Simulation summary

[r²SCAN] Y4NiSb4 (Immm): volume = 27.1 Å³ per atom
[r²SCAN] tetragonal LuAsS (P4/nmm, no. 129): magnetic moment = 0.00 μB per atom
[GGA-PBE] rutile-type chromium dioxide: bulk modulus B = 233 GPa [lab value: bulk modulus = 235 GPa (powder, high-pressure X-ray diffraction)]
[GGA-PBE] NaSrUTe3 (C2/m): maximum on-site magnetic moment = 2.72 μ_B, magnetic polarization J = 0.17 T, magnitude of the spin polarisation of the Fermi-level density of states = 100 %, E(lowest non-FM order) − E(FM) = 5 meV per magnetic atom
[r2SCAN+rVV10] monoclinic CsSbSe2 (P2_1/c, no. 14): density ρ = 4.87 g cm⁻³, decomposition energy (negative if stable) = -19 meV/atom, atomization energy per atom = 3.09 eV atom⁻¹ [lab value: density = 4.92 g/cm³ (direct density measurement)]
[r²SCAN] tetragonal LuCsOF2 (P4/mmm, no. 123): r2SCAN electronic dielectric constant = 2.99
[r2SCAN+rVV10] hexagonal ScCsS2 (P6_3/mmc, no. 194): volume = 25.4 Å³ per atom
[r²SCAN] orthorhombic GaMgCuO4 (Imma, no. 74): volume = 10.0 Å³ per atom
[r2SCAN+U] rhombohedral V3Mn2O8 (R-3, no. 148): maximum on-site magnetic moment = 3.97 μ_B
[r2SCANh] cubic MgPb2TeO6: theoretical bandgap energy = 4.27 eV
[r²SCAN] tetragonal Na5RbO3 (P4/nmm, no. 129): volume = 15.1 Å³ per atom
[r²SCAN] cubic ZnCo2Ti (Fm-3m, no. 225): maximum on-site magnetic moment = 1.15 μ_B, magnetic polarization J = 0.00 T, magnitude of the spin polarisation of the Fermi-level density of states = 0.0 %, E(lowest non-FM order) − E(FM) = -40 meV per magnetic atom
[r²SCAN] monoclinic ThSrCs2O4 (P2/m, no. 10): density ρ = 6.42 g cm⁻³, decomposition energy (negative if stable) = -9 meV/atom, atomization energy per atom = 5.33 eV atom⁻¹
[GGA-PBE] K2IrAs2 (Amm2): density ρ = 4.97 g cm⁻³, decomposition energy (negative if stable) = 122 meV/atom, atomization energy per atom = 3.31 eV atom⁻¹, DOS at the Fermi level = 0.59 per eV per atom
[HSEsol] tetragonal CdCu2SiSe4 (I-4, no. 82): theoretical direct band gap = 1.71 eV, density ρ = 5.50 g cm⁻³, decomposition energy (negative if stable) = 18 meV/atom
[r²SCAN] orthorhombic Fe2Cs2O3Se (Pma2, no. 28): heat of formation = -1.57 eV atom⁻¹
[HSE] Mn2Mo3O8 (P3m1): theoretical bandgap energy = 2.62 eV
[r²SCAN] orthorhombic RhNiCa (Imma, no. 74): volume = 16.2 Å³ per atom
[GGA-PBEsol] YMn2B2 (I4/mmm): heat of formation = -0.38 eV atom⁻¹
[a learned potential, on a structure that the potential relaxed and DFT didn't] monoclinic Co2Cs2O5 (P2_1/c, no. 14): V_MLIP (MLIP-relaxed geometry, not DFT-relaxed) = 22.42 Å³ per atom, E_f (MLIP energy and geometry, not DFT-relaxed) = -1.194 eV atom⁻¹, ΔE_MLIP vs. competing phases (MLIP-relaxed, not DFT-relaxed) = 195 meV/atom
[r2SCAN+U] MnF4 (I41md): density ρ = 3.81 g cm⁻³, decomposition energy (negative if stable) = -103 meV/atom
[r²SCAN] LiRuF4 (I41md): volume = 11.1 Å³ per atom
[GGA-PBEsol] scheelite thorium germanate: volume = 12.6 Å³ per atom [lab value: ThGeO4 (I41/amd): volume = 14.24 Å³/atom (diffraction)]
[r²SCAN] monoclinic Fe3Mn6Se10 (P2, no. 3): volume = 25.1 Å³ per atom
[r²SCAN] tetragonal Cu2AgTlF6 (P4/nbm, no. 125): heat of formation = -1.73 eV atom⁻¹
[r²SCAN] Heusler SnZrRu2: bulk modulus B = 209 GPa
[r2SCAN+U] trigonal WScGdO6 (P-31c, no. 163): volume = 13.0 Å³ per atom
[r²SCAN] tetragonal WVTi2C4 (I4/mmm, no. 139): modulus of rigidity = 224 GPa, elastic modulus = 543 GPa
[r2SCAN+rVV10] Rb2LiLaBr6 (Fm-3m): magnetic moment = 0.00 μB per atom
[r2SCAN+rVV10] β-silver telluride (P2_1/c, no. 14): magnetic moment = 0.00 μB per atom
[r²SCAN] CaTiN2 (P2/c): magnetic moment = 0.00 μB per atom
[r²SCAN] monoclinic CrCoRb2S4 (C2, no. 5): volume = 26.7 Å³ per atom